Computed values

r²SCAN+D3(BJ) gives B4CCl6O (R3m, #160) (at 0.5 GPa) (remark: doubtful) a me* of 2.07 m_0.

AM05 predicts that Pd3V (Pm-3m, #221) (remark: doubtful) has a mean Fermi speed of 2.102 10⁵ m/s.

PET-OMat-S (machine-learned potential) predicts that Rb2CaBr4 (I4/mmm) has a Voigt–Reuss–Hill shear modulus of 6.97 GPa, an isotropic Young's modulus in the Voigt–Reuss–Hill (VRH) scheme of 18.09 GPa, a stiffness matrix element C11 of 32.61 GPa, a stiffness matrix element C12 of 4.64 GPa, a stiffness matrix element C13 of 7.77 GPa and a stiffness matrix element C33 of 28.24 GPa.

PBEsol+DMFT predicts that Ni2Se3 (R-3, #148) (fixed V2Se3 cell) has a largest screened d-shell local moment in the paramagnetic phase of 0.172 Bohr magnetons, a maximum equal-time d-shell moment of 1.089 Bohr magnetons and a quasi-particle mass in units of the bare band mass of 1.242.

DFT (PBEsol) gives TlInSe2 (thallium indium diselenide) (I4/mcm, #140) (fixed TlInTe2 cell) (remark: doubtful) a direction-averaged optical dielectric constant of 8.726 and a directionally averaged long-wavelength refractive index of 2.954.

hybrid DFT (HSE06) gives Cs2CuSe3SnTe (Cm, #8) a volume per atom of 34.8 Å³/atom.

DFT (PBEsol) predicts that IrKS2 (P-3m1, #164) has a directionally averaged hole effective mass (harmonic mean) of 0.908 m_0, a Voigt–Reuss–Hill shear modulus of 41.58 GPa, an isotropic Young's modulus in the Voigt–Reuss–Hill (VRH) scheme of 105.9 GPa, a stiffness matrix element C11 of 165.9 GPa and a stiffness matrix element C12 of 59.32 GPa.

DFT (PBEsol) gives Be3Cd2Te5 (I-4m2, #119) a directionally averaged hole effective mass (harmonic mean) of 0.258 m_0.

LAK gives BaO8P2Pb2 (R3m, #160) a directionally averaged hole effective mass (harmonic mean) of 2.405 m_0.

As measured, TaCo2 (Fd-3m) has a = 6.72 Å (β, C15 Cu2Mg type, high-temperature phase). As measured, TaCo2 (α, MgZn2 type, P63/mmc) has a density of 12.73 g/cm³ (X-ray density, X-ray diffraction). DFT (PBEsol) predicts that TaCo2 (Fd-3m) has an a of 6.643 Å, a density ρ of 13.54 g/cm³, a mean nearest-neighbor separation of 2.484 Å, a shortest Ta nearest-neighbour distance of 2.754 Å and a maximum first-shell Ta–neighbour separation r_max of 2.877 Å.

When SnS (Pnma) is measured, the volume is 24.54 Å³/atom (diffraction). DFT (LDA) predicts that SnS (tin(II) sulfide) (P2_1/m, #11) has a volume per atom of 22.3 Å³/atom.

DFT (PBEsol) predicts that PtRu2Zr3 (P4/mmm, #123) (+3% equibiaxial strain in (001)) has a computed electronic band gap of 0.00 eV.

As measured, unstrained Bi2WO6 (C2/m) has a volume of 14.40 Å³/atom (diffraction). PET-OMAD-S (machine-learned potential) predicts that Bi2WO6 (BWO) (C2/m, #12) (-1% equibiaxial strain in (100)) has a volume per atom of 13.6 Å³/atom.

When unstrained FePd (alloy, Fm-3m) is measured, the saturation moment per atom is 1.685 μB (magnetic induction). DFT (PBEsol) predicts that FePd (Pm-3m, #221) (fixed CoFe cell) has a magnetization M of 1.58 Bohr magnetons per atom.

WC gives F6K2NaZn (I4/m, #87) a formation energy of -2.49 eV atom⁻¹.

TPSS predicts that Cu3Au-type Ni3Pt ([110], [001] shear strain component = +3.6%) has a reflectivity R(λ = 589 nm) of 70.81 %, a real refractive index (589 nm) of 2.392, an optical extinction coefficient at a wavelength of 589 nm of 4.612, a real refractive index (193 nm) of 1.363 and an optical extinction coefficient at a wavelength of 193 nm of 1.797.

PBEsol+DMFT predicts that MgVCo4Ga2 (P4/mmm) (on the lattice of MgVRh4Ga2) has a largest screened d-shell local moment in the paramagnetic phase of 0.441 Bohr magnetons, a maximum equal-time d-shell moment of 1.837 Bohr magnetons and a quasi-particle mass in units of the bare band mass of 1.880.

DFT (r2SCAN) predicts that ordered Sn0.25Ge0.125Si0.625 (Amm2, #38) has an a of 4.061 Å, a lattice parameter b of 8.117 Å, a lattice constant c of 11.55 Å, a density ρ of 3.928 g/cm³ and a mean nearest-neighbor separation of 2.448 Å.

r²SCAN+D3(BJ) gives SnTe2 (tin ditelluride) (R-3m, #166) a density ρ of 6.497 g/cm³, a mean nearest-neighbor separation of 2.966 Å, an a of 4.156 Å, a lattice constant c of 19.16 Å and an average nearest-neighbor distance at the 3-coordinate Te site of 2.966 Å.

DFT (PBEsol) predicts that Ir2Al3 (P63/mmc) (at 6 GPa) has a density of states within about 0.2 eV of the Fermi energy of 0.318 states/eV per atom.

DFT (r2SCAN) gives Bi2SnO5 (Cmc21) a volume per atom of 15.9 Å³/atom.

PBEsol+DMFT predicts that N4TiVZr (Cmc2_1, #36) has a largest screened d-shell local moment in the paramagnetic phase of 0.185 Bohr magnetons, a maximum equal-time d-shell moment of 1.612 Bohr magnetons and a quasi-particle mass in units of the bare band mass of 1.218.

LAK gives Cs6TeSO8F2 (F-43m) a computed electronic band gap of 3.02 eV.

DFT (PBEsol) gives FeGeSn2Sr (I4mm, #107) a volume per atom of 22.3 Å³/atom.

hybrid DFT (HSE06) gives Al3As7Ga4 (R3, #146) (at 2 GPa) a me* of 0.33 m_0.

DFT (LDA) gives SnAu (Pm-3m) (remark: doubtful: it includes the strain energy of another functional's geometry) an energy relative to the P63/mmc phase of 176.8 meV/atom.

GAM gives FeGe2ScTa (C2/m, #12) a volume per atom of 15.5 Å³/atom.

DFT (LDA) gives Li2Ba2SbBi (P-6m2) (+3% shear strain between [0001] and [11-20]) a directionally averaged hole effective mass (harmonic mean) of 0.171 m_0.

DFT (r2SCAN) gives LiMgNiPb (F-43m, #216) a stiffness matrix element C44 of 59.72 GPa, a ν_VRH of 0.257, an aggregate compressional wave velocity VP of 4.024 km s⁻¹, an isotropic aggregate VS of 2.300 km s⁻¹ and a ΘD (elastic) of 300.1 K.

SOGGA predicts that Zr3PdNi3As4 (Pm) has a volume per atom of 16.1 Å³/atom.

WC predicts that Cd2HfO6Ti (R3, #146) has a computed minimum direct band gap of 3.039 eV.

mBEEF gives Ag4Ru5 (I4/mmm, #139) a density of states within about 0.2 eV of the Fermi energy of 0.849 states/eV per atom.